Within r²SCAN+rVV10, C18H8B2N4O4 in P-1 is found to have an E_form of -0.10 eV per atom. Within r2SCAN meta-GGA, Co1 Fe1 Pd2 in Cm is found to have an E_form of -0.07 eV per atom. Within r²SCAN+rVV10, Ba2 Cr1 Se4 in Pnma is found to have an E_form of -1.61 eV per atom. In1 La2 Ni4 Sb3 in P-4m2 was studied in r2SCAN meta-GGA, where its E_form equals -0.71 eV per atom. Within r²SCAN+rVV10, C11H20Cl3GaN2 in P-1 is found to have an E_form of -0.29 eV per atom. M-holmium tantalate was studied in r2SCAN meta-GGA, where its E_form equals -3.59 eV per atom. Within r2SCAN meta-GGA, B1 Be2 Br1 O3 in R-3c is found to have an E_form of -2.50 eV per atom. Within r2SCAN meta-GGA, C5 Mo1 Ti4 in R-3m is found to have an E_form of -0.80 eV per atom. Within r²SCAN+U, F6 Sr1 V2 in P-31m is found to have an E_form of -3.39 eV per atom. Within r²SCAN+rVV10, Ag1 Ba2 Sb2 in C2/m is found to have an E_form of -0.99 eV per atom. Within r2SCAN meta-GGA, Ca1 F7 Nb1 in P2_1/m is found to have an E_form of -3.68 eV per atom. Cl4 Cs1 Cu1 Tl1 in P2_1/m was studied in r²SCAN+U+rVV10, where its E_form equals -1.31 eV per atom. Within r2SCAN meta-GGA, rubidium difluoroiodate in Pca2_1 is found to have an E_form of -1.55 eV per atom. Experiment gives it a formation enthalpy of -875.3 kJ/mol (298 K, solution calorimetry). Within r2SCAN meta-GGA, Bi4 Ca1 Rh6 in P-6m2 is found to have an E_form of -0.22 eV per atom. epsilon-ytterbium(III) sulfide was studied in r2SCAN meta-GGA, where its E_form equals -1.99 eV per atom. NiSnF6 in R-3 was studied in r²SCAN+U, where its E_form equals -2.59 eV per atom. Within r2SCAN meta-GGA, Al1 Ga5 V4 in P4/m is found to have an E_form of -0.24 eV per atom. C21H10BrClMnNO4 in P-1 was studied in r²SCAN+rVV10, where its E_form equals -0.18 eV per atom. As1 Cs1 F6 Ni1 in C2 was studied in r²SCAN+U, where its E_form equals -2.38 eV per atom. Br4 O1 Tl1 U1 in C2/m was studied in r²SCAN+rVV10, where its E_form equals -1.77 eV per atom. Within r2SCAN meta-GGA, Ta4 V1 W5 in P4/mmm is found to have an E_form of -0.08 eV per atom. Within r2SCAN meta-GGA, Co1 Ge3 Y1 in Cmmm is found to have an E_form of -0.50 eV per atom. Within r2SCAN meta-GGA, Ca2 Ni3 Pt1 Sb4 in P-4m2 is found to have an E_form of -0.59 eV per atom. Pd2 Zn5 in C2/c was studied in r2SCAN meta-GGA, where its E_form equals -0.38 eV per atom.